Computed values

Compound	Space group	System	Theory	Remark	Result	experiment
ordered Hg0.8Cd0.2Se0.2Te0.8	I-4, no. 82	-	DFT-PBE	-	average volume per atom 35.3 A^3/atom	-
GaAlO3	R-3, no. 148	(0001)-plane biaxial strain: +1.5%	MACE-MPA-0 (machine-learned potential)	-	average volume per atom 9.5 A^3/atom	-
CuAlCr4S8	F-43m, no. 216	-	DFT-PBE	-	magnetic moment per atom 0.86 μB/atom	-
LaRu2Si2	I4/mmm	-	DFT-PBEsol	without LO-TO splitting	highest phonon wavenumber at q = 0 (without LO–TO splitting) 398 cm-1	-
Hf3NbO8	Amm2	+2.25% biaxial strain in the (001) plane	DFT-PBE	-	average volume per atom 11.7 A^3/atom	-
SiGe3C4	P-43m	+2% uniaxial strain along [001], other dimensions held	DFT-PBEsol	-	effective mass of electrons 0.39 mₑ	-
B2 cobalt aluminide	-	+4.5% uniaxial deformation along [111], cell otherwise fixed	DFT-PBE	-	theoretical energy gap 0.00 eV	unstrained CoAl (Pm-3m): band gap = 0 eV (metallic, no gap)
wurtzite GaP	P63mc	-	DFT (r2SCAN)	-	theoretical minimum direct band gap 1.734 eV	GaP (P63mc): band gap = 2.19 eV (nanostructure, film, 10 K, photoluminescence excitation)
Sn11Si	Cm, no. 8	-	DFT-PBE	-	lowest ω_opt(Γ) (< 0 if imaginary) 31.04 cm-1	-
BaPtSn	P-6m2, no. 187	-	DFT-PBEsol	-	average volume per atom 29.0 A^3/atom	-
CrFeGe	P-62m	-	PET-OMat-S (machine-learned potential)	doubtful: it relaxed to a cell whose proportions differ from the given one's by over 8%	formation enthalpy 0.02 eV/atom	-
Sn3SSe5	R3	-	LAK	doubtful: it includes the strain energy of another functional's geometry	formation enthalpy -0.34 eV/atom	-
RuNiCu3	I4mm, no. 107	(110)-plane biaxial strain: -0.8%	PET-OMat-S (machine-learned potential)	-	E_strain 0.872 meV/atom; mean in-plane stress (negative in compression) -1.478 GPa	-
ordered Hg0.25Zn0.75Te	P3m1, no. 156	(11-20)-plane biaxial strain: +3%	DFT (r2SCAN)	-	E_strain 14.21 meV/atom; mean in-plane stress (negative in compression) 2.501 GPa	-
ordered SnS0.5Se0.25Te0.25	Pm, no. 6	(001)-plane biaxial strain: -1.5%	HSE06@PBE	-	theoretical minimum direct band gap 1.084 eV	-
In3AlSb3As	Pmmm	-	PET-MAD-S 1.6 (machine-learned potential)	without LO-TO splitting	highest phonon wavenumber at q = 0 (without LO–TO splitting) 211 cm-1	-
Cd2STe	P3m1	+0.75% biaxial strain in the (0001) plane	DFT-PBEsol	-	lattice strain Δd/d_0 of the (0001) planes -0.644 %	-
WMoS2Se2	-	sheet, +1.5% biaxial strain in its plane	HSE06@PBE	-	theoretical energy gap 2.00 eV	-
TaTiC2	R-3m, no. 166	+2.4% uniaxial deformation along [1-100], cell otherwise fixed	DFT-PBE	-	mean nearest-neighbor separation 2.210 Å; minimum first-shell distance around Ti 2.205 Å; maximum first-shell Ti–neighbour separation r_max 2.236 Å	-
Co4Cu	Cm, no. 8	uniaxial [100] strain of -1%	MEAM (force field)	-	average volume per atom 11.3 A^3/atom	-
ordered Ge0.125Si0.875	Amm2, no. 38	uniaxial [001] strain of -0.5%	DFT-PBEsol	-	lowest ω_opt(Γ) (< 0 if imaginary) 82.42 cm-1	-
ordered YSc2.5In0.5N4	Cmmm, no. 65	-	revTPSS	-	theoretical minimum direct band gap 0.462 eV	-
YScGa2O6	P2_1/c, no. 14	-	DFT-PBEsol	-	average volume per atom 11.6 A^3/atom	-
CuInSn2	P-3m1, no. 164	-	WC	-	formation enthalpy 0.04 eV/atom	-